Computed values

1T-SnSe2 in P-3m1, #164, biaxial ε∥ = +2%, (0001) plane by MACE-MPA-0+D3(BJ) (machine-learned potential) => energy relative to the unstrained cell 7.052 meV/atom, mean in-plane stress, positive in tension 2.111 GPa
AlGaB2N4 in Amm2 by PW91 => calculated band gap 3.18 eV
tetragonal TaVC2 in P4/mmm, #123 by r²SCAN => volume 10.2 Å³/atom
monoclinic Pb2Sn2SeTe3 in Pm, #6 by LDA => hole mass (harmonic mean over directions) 0.203 m_e
LaBiAl2O6 in R32, on the lattice of LaBiFe2O6 by PBEsol => mean distance to the nearest neighbour 2.040 Å, mean distance from the Al site to its 6 nearest neighbours 1.943 Å
tetragonal PtCoFe6 in P4/mmm, #123, -3.6% [110] uniaxial strain by EAM (force field) => energy relative to the unstrained cell 5.998 meV/atom, uniaxial stress, positive in tension -4.454 GPa
Al2SiO5 in Pnnm, +4.5% uniaxial strain along [001], other dimensions held by HSE06@PBE => calculated smallest direct gap 6.406 eV; vs experiment: unstrained Al2SiO5 (andalusite, Pnnm): band gap 9.2 eV (300 K, normal-incidence specular reflectance)
hexagonal K2Cs in P63/mmc, #194 by PW91 => volume 72.1 Å³/atom; vs experiment: volume 87.50 Å³/atom (diffraction)
fcc Ni by EAM (force field) => longitudinal speed of sound in a polycrystal 5.726 km/s, transverse speed of sound in a polycrystal 3.064 km/s, elastic Debye temperature 459.5 K; vs experiment: longitudinal speed of sound 5850 m/s, transverse speed of sound 3 km/s (approximate), Debye temperature 450 K (calorimetric, low-temperature limit)
Mn in Im-3m by PBE (remark: not the ground state; doubtful) => bulk modulus 244 GPa; vs experiment: Mn (I-43m): bulk modulus 118 GPa (293 K)
orthorhombic Ni2PdCoFe4 in Amm2, #38, biaxial ε∥ = +1.5%, (001) plane by PBEsol => net moment 1.72 μB/atom
tetragonal Nb2Ta2ZrN5 in I4/mmm, #139 by PET-OMAD-S (machine-learned potential) => bulk modulus 291 GPa
hexagonal FeMnGe2 in P6/mmm, #191, biaxial ε∥ = +1%, (0001) plane by LDA => net moment 0.67 μB/atom
orthorhombic CsGeI2Br in Pmmm, #47, +2% [100] uniaxial strain by PBE => volume 41.1 Å³/atom
orthorhombic GeSi5 in Imm2, #44 by r²SCAN => lattice constant a 3.872 Å, lattice constant b 11.61 Å, lattice constant c 5.471 Å, density 2.877 g/cm³, mean distance to the nearest neighbour 2.360 Å, shortest distance from Ge to its first shell of neighbours 2.391 Å
La2CdGe in Amm2 by PBE => density 6.523 g/cm³, mean distance to the nearest neighbour 3.030 Å, lattice constant a 4.418 Å, lattice constant b 4.544 Å, lattice constant c 11.74 Å, mean distance from the Ge site to its 2 nearest neighbours 2.837 Å
monoclinic In3Ag2 in C2/m, #12 by PBEsol => energy of formation 0.01 eV/atom
Ga4AlP5 in I-4m2 by PET-MAD-S 1.6 (machine-learned potential) => lowest optical phonon at the zone centre (negative if imaginary) 77.42 cm⁻¹
Pb2Si6C7Ge in P3m1 by PBEsol => volume 13.7 Å³/atom
hexagonal NbZrN2 in P-6m2, #187, biaxial ε∥ = +1%, (0001) plane by PBEsol => lowest optical phonon at the zone centre (negative if imaginary) 157.9 cm⁻¹
monoclinic TiZr2HfO8 in Pm, #6, -0.5% [001] uniaxial strain by LDA => mean electron mass 1.02 m_e
rhombohedral ReIrLi2O6 in R3, #146 by PBEsol (remark: doubtful: the gap is so narrow that the bands may be crossed or inverted) => calculated band gap 0.10 eV
TiW6 in Fmmm by PET-OMAD-S (machine-learned potential) (remark: without LO-TO splitting) => top optical phonon 243 cm-1
tetragonal W2HfGe3Si3 in I4mm, #107 by optB88-vdW => calculated band gap 0.00 eV